Simulation summary

With DFT (r2SCAN), we obtain for a cadmium-on-gallium substitution (CdGa) in L12 ScGa3 [Pm-3m] (site fraction 1/24) a lattice constant a of 4.088 Å, a mean distance from the doped site to its 12 nearest neighbours of 2.926 Å and a change in volume per atom of 0.721 %. Calculations on Si substituting for Al (site 1 of 3) in Mg5Al9 [R-3m] (1 in 36) with DFT (r2SCAN) yield a lattice constant a of 5.352 Å, a lattice constant c of 32.08 Å, a mean distance from the doped site to its 6 nearest neighbours of 2.675 Å and a change in volume per atom of -0.387 %. Calculations on PbO2 (lead oxide) [Pnnm] with DFT-PBEsol yield a lattice constant a of 4.983 Å, a lattice constant b of 5.006 Å and a lattice constant c of 3.411 Å. With DFT (r2SCAN), we obtain for a cadmium-on-iron substitution (CdFe) in CuFeI4 (copper iron iodide) [C2] (site fraction 1/6) a lattice constant a of 8.803 Å, a lattice constant b of 11.56 Å, a lattice constant c of 6.239 Å, a mean distance from the doped site to its 4 nearest neighbours of 2.799 Å and a change in volume per atom of 0.623 %. Calculations on CeMo2CSi2 [P4/mmm] with DFT (r2SCAN) yield a lattice constant a of 4.212 Å and a lattice constant c of 5.335 Å. When it is measured, a = 4.213, c = 5.376 Å (tetragonal CeCr2Si2C-type). Calculations on CoPd2Ni5 intermetallic [R3m] with DFT-PBEsol yield a lattice constant a of 2.563 Å and a lattice constant c of 49.10 Å. Calculations on a molybdenum-on-manganese substitution (MoMn) (next to 3 Mn, 12 Ni and 1 Sc) in ScMn3Ni8 intermetallic [P3m1] (site fraction 1/9) with DFT-PBEsol (remark: doubtful) yield a lattice constant a of 4.669 Å, a lattice constant c of 7.621 Å, a mean distance from the doped site to its 16 nearest neighbours of 2.746 Å and a change in volume per atom of -0.005 %. With DFT (r2SCAN), we obtain for Fe substituting for Ir (4-fold site) in Ca2Ir3PtSi4 [C222] (1 in 9) a lattice constant a of 5.742 Å, a lattice constant b of 5.755 Å, a lattice constant c of 10.11 Å, a mean distance from the doped site to its 4 nearest neighbours of 2.356 Å and a change in volume per atom of -0.722 %. Calculations on ordered In0.4Al0.6As [Cm] with DFT (r2SCAN) yield a lattice constant a of 13.69 Å, a lattice constant b of 4.131 Å and a lattice constant c of 10.13 Å. With DFT-PBEsol, we obtain for Pd substituting for Ru in TiTa3RuCo7 [R3m] (1 in 4) a lattice constant a of 4.708 Å, a lattice constant c of 23.43 Å, a mean distance from the doped site to its 6 nearest neighbours of 2.449 Å and a change in volume per atom of 0.216 %. Calculations on La3NPBi [P21/m] with DFT (r2SCAN) yield a lattice constant a of 9.105 Å, a lattice constant b of 4.379 Å, a lattice constant c of 9.714 Å, a density of 5.923 g/cm³, a mean distance to the nearest neighbour of 2.639 Å and a β of the conventional cell of 103.8 °. Calculations on Sc3Ga2Al3N8 (scandium gallium aluminum nitride) [P3m1] with hybrid DFT (HSE06) yield a lattice constant a of 3.268 Å and a lattice constant c of 20.91 Å.